DFT results

GaSb (P = 3 GPa) was studied in GW (G0W0 from PBE), where its theoretical band gap equals 1.00 eV. In the lab, GaSb (F-43m) at ambient pressure shows a band gap of 0.67 eV (direct).

Li2CaSiO4 (space group I-42m) (at 10 GPa) was studied in rigid-ion Morse (force field), where its cell volume per atom equals 9.7 Å^3/atom. Experiment gives Li2CaSiO4 (I-42m) at ambient pressure a volume of 10.33 Å³/atom (diffraction).